WC run on tungsten (Im-3m), +2.25% [110] uniaxial strain (remark: doubtful) finished: energy difference ΔE with respect to the unstrained lattice = 8.941 meV/atom
rev-vdW-DF2 run on SrZn2P2 (P-3m1) finished: calculated smallest valence-to-conduction band gap at the same k-point = 0.788 eV [experiment: smallest direct gap 1.89 eV (powder, diffuse reflectance)]
HISS+SOC run on Ba2Rh4Ga2AsP (Amm2) finished: calculated band-gap energy = 0.00 eV
PBEsol run on LaPtSn (P-6m2), -3.6% biaxial strain in the (11-20) plane, other dimensions held finished: DOS within ~0.2 eV of EF = 0.498 states/eV per atom, mean Fermi speed = 4.391 10⁵ m/s, energy difference ΔE with respect to the unstrained lattice = 41.42 meV/atom, avg. in-plane stress (+ = tension) = -8.464 GPa
HSE06 run on MgPd3Ag2 (P-3m1) (remark: without LO-TO splitting) finished: ω_max(Γ) = 236 1/cm
SCAN+rVV10 run on WMo2Se2Te4 (P3m1), +1% biaxial strain in the (0001) plane finished: atomic volume = 24.7 A^3/atom
PBEsol on HSE06 bands + SOC run on AlB3N4 (P-43m), -0.5% uniaxial strain along [110] finished: spherically averaged electron mobility μn (300 K) = 779.8 cm²/Vs, μe along the stress axis at 300 K = 656.2 cm²/Vs, μn (⊥ stress, avg., 300 K) = 841.6 cm²/Vs, 300 K hole mobility μp, avg. over crystal directions = 166.1 cm²/Vs, 300 K mobility of holes in the loading direction = 239.1 cm²/Vs, μp (⊥ stress, avg., 300 K) = 129.5 cm²/Vs
HSE06 run on scheelite-type calcium molybdate, +1.5% [110] uniaxial strain (remark: without LO-TO splitting) finished: ω_max(Γ) = 925 1/cm [experiment: unstrained CaMoO4 (I41/a): highest zone-centre phonon 877 cm⁻¹ (Raman spectroscopy)]
r2SCAN run on K2Ba2BiSb (P-4m2), (100) in-plane biaxial strain of -1.5% finished: unit-cell parameter c = 16.37 angstrom, ρ_calc = 4.028 g/cc, average nearest-neighbor distance ⟨dNN⟩ = 3.556 angstrom, shortest Sb–neighbor distance in the first coordination shell = 3.540 angstrom, longest Sb bond length in the first coordination shell = 3.590 angstrom, strain perpendicular to the (100) plane = 1.273 %
r2SCAN run on Nb2AsP (Imm2) finished: DOS within ~0.2 eV of EF = 0.159 states/eV per atom, mean Fermi speed = 3.423 10⁵ m/s, polarization-averaged intraband plasma energy = 1.628 eV, direction-averaged ρλ = 87.92 10⁻¹⁶ Ω m²
LDA run on SrMn2Sb2 (P-3m1) (remark: not the ground state) finished: DOS within ~0.2 eV of EF = 0.938 states/eV per atom, spin polarization near EF = -11.67 %, maximum local spin moment = 2.365 μ_B
r2SCAN run on K3Ag3P2 (R-3m) finished: ω_max(Γ) of the simulation cell = 314.3 1/cm
r2SCAN run on In4AsP3 (Pm-3m) finished: DOS within ~0.4 eV of EF = 0.485 states/eV per atom, ω_max(Γ) of the simulation cell = 246.4 1/cm, formation energy referenced to the Fm-3m phases of InP and InAs = 8.981 meV/atom
r2SCAN-L run on Ru2CuPtO8 (Immm), (100) in-plane biaxial strain of -1.5% finished: DOS within ~0.4 eV of EF = 0.614 states/eV per atom
PBEsol run on Y6MoO12 (R-3) finished: calculated band-gap energy = 2.32 eV
PBEsol run on BaPd2Sn (R-3m) finished: atomic volume = 25.1 A^3/atom
LDA run on TiRuW2N4 (Pmm2), lattice parameters set to TiNbW2N4 values finished: DOS within ~0.2 eV of EF = 0.522 states/eV per atom
HSE06 run on RuW2N3 (Cm) finished: calculated band-gap energy = 0.00 eV
r2SCAN+rVV10 run on TiRuIrIn (F-43m) finished: heat of formation = -0.65 eV atom⁻¹
r2SCAN run on iridarsenite (iridium diarsenide) (remark: without LO-TO splitting) finished: ω_max(Γ) = 318 1/cm
HSE06+BSE run on Ba2AlTaO6 (Fm-3m) finished: lowest direct exciton binding energy = 0.962 eV, BSE refractive index at 589 nm = 2.131
PET-MAD-S 1.6 (machine-learned potential) run on SrBaF4 (R-3m) finished: heat of formation = -4.23 eV atom⁻¹
evGW0@r2SCAN run on Sr2In2O5 (I-42m) finished: calculated smallest valence-to-conduction band gap at the same k-point = 3.295 eV
r2SCAN run on Zr6InZn (Pm-3) finished: atomic volume = 21.6 A^3/atom